PBEsol predicts that CaFeOS in P21 (-2.4% biaxial strain in the (100) plane) has an atomic volume of 16.1 Å^3/atom. In experiments on unstrained CaFeOS (P63mc), the volume is 17.29 Å³/atom (293 K, diffraction).